Q: What does HISS give for Co<sub>4</sub>NiPtGa<sub>6</sub> intermetallic in I4/mmm?
A: The calculated bandgap energy is 0.00 eV.

Task: estimate the HSE06 result for SrSb in P63/mmc (on the lattice of CaSb).
Answer: calculated bandgap energy 0.00 eV

Task: estimate the r2SCAN result for MgSF in C2/m.
Answer: calculated bandgap energy 0.66 eV

Task: estimate the HSE06+D3(BJ) result for Al2InGaTe2SeS in Cm.
Answer: calculated bandgap energy 1.61 eV

Experiment gives unstrained TiSr2O4 (K2MgF4-type layered perovskite, I4/mmm) a band gap of 3.46 eV (powder, diffuse reflectance spectroscopy).
Q: What does WC give for Ruddlesden-Popper TiSr<sub>2</sub>O<sub>4</sub> in I4/mmm (sheared by +3.6% between the [110] and [001] axes)?
A: The calculated bandgap energy is 1.99 eV.

Q: What does N12 give for KB<sub>2</sub>NbO<sub>6</sub> in R-3?
A: The calculated bandgap energy is 2.73 eV.

Task: estimate the revPBE0 result for Al<sub>6</sub>InP<sub>6</sub>As in R3m (in the GaAl<sub>6</sub>P<sub>6</sub>As lattice).
Answer: calculated bandgap energy 2.46 eV

Q: What does HSE06 give for YAuS<sub>2</sub> (yttrium gold sulfide) in C2/m (in the YAuSe<sub>2</sub> lattice)?
A: The calculated bandgap energy is 2.90 eV.